First-principles data

[evGW0] monoclinic SnGeS3 (space group P21/c), after r2SCAN+rVV10 structural relaxation: computed least direct gap = 2.82 eV; vs lab value: band gap 2.23 eV
[HSEsol] sellaite (MgF2): computed least direct gap = 9.43 eV; vs lab value: band gap 12.2 eV
[SCAN] monoclinic Na2In2GeS6 (space group Cc): computed least direct gap = 2.72 eV; vs lab value: band gap 3.17 eV (powder, 298 K, UV-vis diffuse reflectance)
[DFT (PBEsol)] monoclinic Na2In2GeSe6 (space group Cc): computed least direct gap = 1.37 eV; vs lab value: band gap 2.47 eV (monoclinic)
[TASK] orthorhombic NaBaP3O9 (space group P212121), using the r²SCAN-relaxed structure: computed least direct gap = 8.26 eV
[HSEsol] monoclinic CdP4 (space group P21/c): computed least direct gap = 1.00 eV; vs lab value: optical gap 1.0 eV (monoclinic, polycrystal, 300 K, optical absorption edge)
[PBE0] monoclinic CrP4 (space group C2/c): computed least direct gap = 1.94 eV
[r2SCANh] orthorhombic BaHgSe2 (space group Pmc21): computed least direct gap = 1.71 eV; vs lab value: band gap 1.56 eV (optical diffuse reflectance spectroscopy)
[AM05] triclinic La4Cu6MnS10 (space group P-1): computed least direct gap = 1.18 eV
[HSEsol] Sb2O5 (space group C2/c): computed least direct gap = 2.61 eV
[HSE06 hybrid DFT] olivine-type BeAl2O4: computed least direct gap = 8.34 eV; vs lab value: band gap 9.0 eV (chrysoberyl, single crystal)
[B3LYP] tetragonal Sr2CuO2Cl2 (space group I4/mmm): computed least direct gap = 3.36 eV